Simulation summary

formula & symmetry & functional & remark & result & experimental value \\
\hline
MoAlN2 & P3m1 & SevenNet-l3i5 (machine-learned potential) & - & G$_{VRH}$ 58.17 GPa; polycrystalline Young's modulus (Hill) 160.4 GPa; elastic constant C$_{11}$ 296.2 GPa; elastic constant C$_{12}$ 158.4 GPa; elastic constant C$_{13}$ 173.5 GPa; elastic constant C$_{33}$ 406.0 GPa & - \\
CsK$_{3}$Au$_{4}$ & Im$\bar{3}$m & PET-OMAD-S+D3(BJ) (machine-learned potential) & - & G$_{VRH}$ 10.97 GPa; polycrystalline Young's modulus (Hill) 28.42 GPa; maximum phonon frequency at Γ (simulation cell) 137.3 1/cm; mixing energy relative to CsAu and KAu in the Pm$\bar{3}$m structure 17.75 meV atom⁻¹; Hill-averaged Poisson ratio 0.295; speed of sound (longitudinal, polycrystalline) 2.217 km/s & - \\
Rb2LaOsO6 & Fm-3m & MACE-MPA-0 (machine-learned potential) & - & G$_{VRH}$ 46.36 GPa; polycrystalline Young's modulus (Hill) 120.8 GPa; elastic constant C$_{11}$ 187.6 GPa; elastic constant C$_{12}$ 59.09 GPa; elastic constant C$_{44}$ 37.18 GPa; Hill-averaged Poisson ratio 0.302 & - \\
LaY4Se5 & R-3m & PET-OMAD-S (machine-learned potential) & - & G$_{VRH}$ 26.47 GPa; polycrystalline Young's modulus (Hill) 71.33 GPa; elastic constant C$_{11}$ 116.5 GPa; elastic constant C$_{12}$ 47.11 GPa; elastic constant C$_{13}$ 70.97 GPa; elastic constant C$_{33}$ 90.10 GPa & - \\
Gd$_{3}$Pd$_{3}$Cd$_{2}$Sn & Amm2 & PET-OMat-S (machine-learned potential) & - & G$_{VRH}$ 24.59 GPa; polycrystalline Young's modulus (Hill) 66.69 GPa; maximum phonon frequency at Γ (simulation cell) 157.9 1/cm; mixing energy relative to GdPdSn and GdPdCd in the P$\bar{6}$2m structure 4.249 meV atom⁻¹; Hill-averaged Poisson ratio 0.356; speed of sound (longitudinal, polycrystalline) 3.450 km/s & - \\
Ga$_{2}$GeO$_{5}$ & C2/c & PBEsol & - & G$_{VRH}$ 62.51 GPa; polycrystalline Young's modulus (Hill) 166.4 GPa; Hill-averaged Poisson ratio 0.331; speed of sound (longitudinal, polycrystalline) 6.728 km/s; transverse sound velocity v$_{t}$ of the polycrystalline aggregate 3.383 km/s; elastic-constant Debye temperature T$_{D}$ 506.3 K & - \\
CoCu$_{2}$Al$_{3}$ & P3m1 & PET-OMat-S (machine-learned potential) & - & G$_{VRH}$ 49.51 GPa; polycrystalline Young's modulus (Hill) 130.2 GPa; elastic constant C$_{11}$ 176.0 GPa; elastic constant C$_{12}$ 93.54 GPa; elastic constant C$_{13}$ 66.13 GPa; elastic constant C$_{33}$ 255.2 GPa & - \\
MgCdZnSe$_{3}$ & P6$_{3}$mc & MACE-MPA-0 (machine-learned potential) & - & G$_{VRH}$ 17.55 GPa; polycrystalline Young's modulus (Hill) 46.67 GPa; elastic constant C$_{11}$ 69.94 GPa; elastic constant C$_{12}$ 36.78 GPa; elastic constant C$_{13}$ 28.12 GPa; elastic constant C$_{33}$ 85.04 GPa & - \\
CoPt$_{4}$Ni$_{2}$Cu & P4mm & PET-OMat-S (machine-learned potential) & - & G$_{VRH}$ 81.01 GPa; polycrystalline Young's modulus (Hill) 213.7 GPa; elastic constant C$_{11}$ 337.8 GPa; elastic constant C$_{12}$ 113.9 GPa; elastic constant C$_{13}$ 156.4 GPa; elastic constant C$_{33}$ 245.8 GPa & - \\
K$_{3}$NaCu$_{4}$S$_{4}$ & C2/m & PET-MAD-S 1.6+D3(BJ) (machine-learned potential) & - & G$_{VRH}$ 29.75 GPa; polycrystalline Young's modulus (Hill) 73.71 GPa; maximum phonon frequency at Γ (simulation cell) 339.8 1/cm; mixing energy relative to KCuS and NaCuS in the P63/mmc structure 14.16 meV atom⁻¹; Hill-averaged Poisson ratio 0.239; speed of sound (longitudinal, polycrystalline) 4.909 km/s & - \\
Cs$_{3}$AlGa$_{2}$Bi$_{3}$H$_{3}$ & R3 & LDA & - & G$_{VRH}$ 16.94 GPa; polycrystalline Young's modulus (Hill) 42.41 GPa; maximum phonon frequency at Γ (simulation cell) 1692 1/cm; Hill-averaged Poisson ratio 0.252; speed of sound (longitudinal, polycrystalline) 2.933 km/s; transverse sound velocity v$_{t}$ of the polycrystalline aggregate 1.689 km/s & - \\
SiSO & I2$_{1}$2$_{1}$2$_{1}$ & vdW-DF3-opt2 & - & G$_{VRH}$ 27.73 GPa; polycrystalline Young's modulus (Hill) 65.83 GPa; Hill-averaged Poisson ratio 0.187; speed of sound (longitudinal, polycrystalline) 5.561 km/s; transverse sound velocity v$_{t}$ of the polycrystalline aggregate 3.450 km/s; elastic-constant Debye temperature T$_{D}$ 431.4 K & - \\
CaBi2O4 & C2/m & PBEsol & - & G$_{VRH}$ 30.85 GPa; polycrystalline Young's modulus (Hill) 77.67 GPa; Hill-averaged Poisson ratio 0.259; speed of sound (longitudinal, polycrystalline) 3.621 km/s; transverse sound velocity v$_{t}$ of the polycrystalline aggregate 2.065 km/s; elastic-constant Debye temperature T$_{D}$ 265.1 K & - \\
Sr2Ni4GeSi & P-3m1 & PET-OMat-S (machine-learned potential) & - & G$_{VRH}$ 31.04 GPa; polycrystalline Young's modulus (Hill) 81.77 GPa; elastic constant C$_{11}$ 176.8 GPa; elastic constant C$_{12}$ 82.29 GPa; elastic constant C$_{13}$ 24.22 GPa; elastic constant C$_{33}$ 103.2 GPa & - \\
Ga$_{3}$Al$_{2}$PSb$_{4}$ & R3m & SevenNet-l3i5 (machine-learned potential) & - & G$_{VRH}$ 19.83 GPa; polycrystalline Young's modulus (Hill) 52.01 GPa; elastic constant C$_{11}$ 71.40 GPa; elastic constant C$_{12}$ 31.51 GPa; elastic constant C$_{13}$ 30.93 GPa; elastic constant C$_{33}$ 85.44 GPa & - \\
Al$_{8}$N$_{2}$P$_{4}$SbAs & Fmm2 & PET-OMAD-S (machine-learned potential) & - & G$_{VRH}$ 38.43 GPa; polycrystalline Young's modulus (Hill) 100.9 GPa; maximum phonon frequency at Γ (simulation cell) 485.0 1/cm; mixing energy relative to Al$_{4}$NP$_{2}$Sb and Al$_{4}$NP$_{2}$As in the Pmm2 structure 8.140 meV atom⁻¹; Hill-averaged Poisson ratio 0.312; Vickers hardness (empirical model) 5.803 GPa & - \\
Ta$_{3}$NbC$_{5}$ & Cm & PET-OMat-S (machine-learned potential) & - & G$_{VRH}$ 157.7 GPa; polycrystalline Young's modulus (Hill) 390.5 GPa; maximum phonon frequency at Γ (simulation cell) 686.3 1/cm; mixing energy relative to Ta$_{4}$C$_{5}$ and Nb$_{4}$C$_{5}$ in the I4/m structure 0.955 meV atom⁻¹; Hill-averaged Poisson ratio 0.238; speed of sound (longitudinal, polycrystalline) 6.591 km/s & - \\
Ba$_{2}$InSe$_{4}$ & P2$_{1}$/m & PET-OMAD-S (machine-learned potential) & - & G$_{VRH}$ 14.89 GPa; polycrystalline Young's modulus (Hill) 38.57 GPa; maximum phonon frequency at Γ (simulation cell) 228.3 1/cm; Hill-averaged Poisson ratio 0.295; speed of sound (longitudinal, polycrystalline) 3.057 km/s; transverse sound velocity v$_{t}$ of the polycrystalline aggregate 1.647 km/s & - \\
TaV3O10 & P-4m2 & PET-OMat-S+D3(BJ) (machine-learned potential) & - & G$_{VRH}$ 33.95 GPa; polycrystalline Young's modulus (Hill) 85.34 GPa; elastic constant C$_{11}$ 196.7 GPa; elastic constant C$_{12}$ 67.33 GPa; elastic constant C$_{13}$ 32.09 GPa; elastic constant C$_{33}$ 40.19 GPa & - \\
Sc$_{3}$BiS$_{6}$ & P2$_{1}$/m & PET-MAD-S 1.6 (machine-learned potential) & - & G$_{VRH}$ 34.60 GPa; polycrystalline Young's modulus (Hill) 88.98 GPa; Hill-averaged Poisson ratio 0.286; speed of sound (longitudinal, polycrystalline) 5.229 km/s; transverse sound velocity v$_{t}$ of the polycrystalline aggregate 2.863 km/s; elastic-constant Debye temperature T$_{D}$ 344.0 K & - \\
SbH$_{4}$Br & P4/nmm & HSE06+D3 & doubtful: the differences between the cells may be largely numerical noise or rounding & G$_{VRH}$ 8.49 GPa; polycrystalline Young's modulus (Hill) 21.75 GPa; elastic constant C$_{11}$ 25.80 GPa; elastic constant C$_{12}$ 9.38 GPa; elastic constant C$_{13}$ 12.72 GPa; elastic constant C$_{33}$ 28.31 GPa & - \\
Mn$_{5}$Ir & P$\bar{6}$2m & MACE-MPA-0 (machine-learned potential) & - & G$_{VRH}$ 93.02 GPa; polycrystalline Young's modulus (Hill) 237.9 GPa; elastic constant C$_{11}$ 346.5 GPa; elastic constant C$_{12}$ 138.0 GPa; elastic constant C$_{13}$ 75.39 GPa; elastic constant C$_{33}$ 348.7 GPa & - \\
Rb2SrZn2Se3S & Cm & MACE-MPA-0 (machine-learned potential) & - & G$_{VRH}$ 10.94 GPa; polycrystalline Young's modulus (Hill) 27.80 GPa; maximum phonon frequency at Γ (simulation cell) 213.6 1/cm; mixing energy relative to Rb$_{2}$SrZn$_{2}$S$_{4}$ and Rb$_{2}$SrZn$_{2}$Se$_{4}$ in the C2/m structure 9.711 meV atom⁻¹; Hill-averaged Poisson ratio 0.271; speed of sound (longitudinal, polycrystalline) 2.930 km/s & - \\
Zr$_{2}$Pt$_{3}$Se$_{10}$ & C2/m & rVV10 & - & G$_{VRH}$ 18.34 GPa; polycrystalline Young's modulus (Hill) 47.32 GPa; Hill-averaged Poisson ratio 0.290 & - \\
Cu$_{2}$Sn$_{2}$AsP$_{2}$Sb & C2 & PET-OMat-S (machine-learned potential) & - & G$_{VRH}$ 16.23 GPa; polycrystalline Young's modulus (Hill) 44.78 GPa; maximum phonon frequency at Γ (simulation cell) 310.1 1/cm; mixing energy relative to Cu$_{2}$Sn$_{2}$P$_{3}$Sb and Cu$_{2}$Sn$_{2}$As$_{3}$Sb in the C2 structure -2.438 meV atom⁻¹; Hill-averaged Poisson ratio 0.380; speed of sound (longitudinal, polycrystalline) 3.959 km/s & - \\
Hg2Zn3CdS2Se4 & P1 & Stillinger-Weber (force field) & - & G$_{VRH}$ 28.09 GPa; polycrystalline Young's modulus (Hill) 73.82 GPa; maximum phonon frequency at Γ (simulation cell) 424.6 1/cm; mixing energy relative to HgZn$_{2}$SSe$_{2}$ and HgCd$_{2}$SSe$_{2}$ in the Cm structure 4.576 meV atom⁻¹; Hill-averaged Poisson ratio 0.314; speed of sound (longitudinal, polycrystalline) 4.084 km/s & - \\
Mg$_{2}$SiO$_{4}$ & P$\bar{3}$m1 & PBEsol & - & G$_{VRH}$ 68.75 GPa; polycrystalline Young's modulus (Hill) 173.0 GPa; elastic constant C$_{11}$ 176.1 GPa; elastic constant C$_{12}$ 78.39 GPa; elastic constant C$_{13}$ 64.28 GPa; elastic constant C$_{33}$ 340.5 GPa & Mg2SiO4 (Pnma): Young's modulus = 198 GPa (296 K, from the bulk modulus and Poisson's ratio measured by Chung); Mg2SiO4 (gamma): shear modulus = 119 GPa \\
RaAg2SnSe4 & I222 & PET-MAD-S 1.6 (machine-learned potential) & - & G$_{VRH}$ 11.72 GPa; polycrystalline Young's modulus (Hill) 31.32 GPa; Hill-averaged Poisson ratio 0.337; speed of sound (longitudinal, polycrystalline) 2.802 km/s; transverse sound velocity v$_{t}$ of the polycrystalline aggregate 1.391 km/s; elastic-constant Debye temperature T$_{D}$ 149.5 K & - \\
InGa$_{2}$S$_{2}$Se & Cm & PET-OMat-S+D3(BJ) (machine-learned potential) & - & G$_{VRH}$ 13.55 GPa; polycrystalline Young's modulus (Hill) 34.46 GPa; maximum phonon frequency at Γ (simulation cell) 328.8 1/cm; Hill-averaged Poisson ratio 0.271 & - \\
SnSi$_{8}$C & Cm & PBEsol & - & G$_{VRH}$ 56.34 GPa; polycrystalline Young's modulus (Hill) 141.1 GPa; Hill-averaged Poisson ratio 0.252; Vickers hardness (empirical model) 8.507 GPa; speed of sound (longitudinal, polycrystalline) 7.370 km/s; transverse sound velocity v$_{t}$ of the polycrystalline aggregate 4.244 km/s & - \\
Ba$_{2}$CdP$_{2}$ & Ibam & PET-OMat-S (machine-learned potential) & - & G$_{VRH}$ 15.33 GPa; polycrystalline Young's modulus (Hill) 40.76 GPa; maximum phonon frequency at Γ (simulation cell) 249.7 1/cm; Hill-averaged Poisson ratio 0.329; speed of sound (longitudinal, polycrystalline) 3.559 km/s; transverse sound velocity v$_{t}$ of the polycrystalline aggregate 1.796 km/s & - \\
MgZn3Hf4N8 & C2 & SevenNet-0+D3(BJ) (machine-learned potential) & - & G$_{VRH}$ 53.41 GPa; polycrystalline Young's modulus (Hill) 144.0 GPa; maximum phonon frequency at Γ (simulation cell) 720.2 1/cm; mixing energy relative to ZnHfN$_{2}$ and MgHfN$_{2}$ in the I$\bar{4}$2d structure 2.047 meV atom⁻¹; Hill-averaged Poisson ratio 0.348; speed of sound (longitudinal, polycrystalline) 5.384 km/s & - \\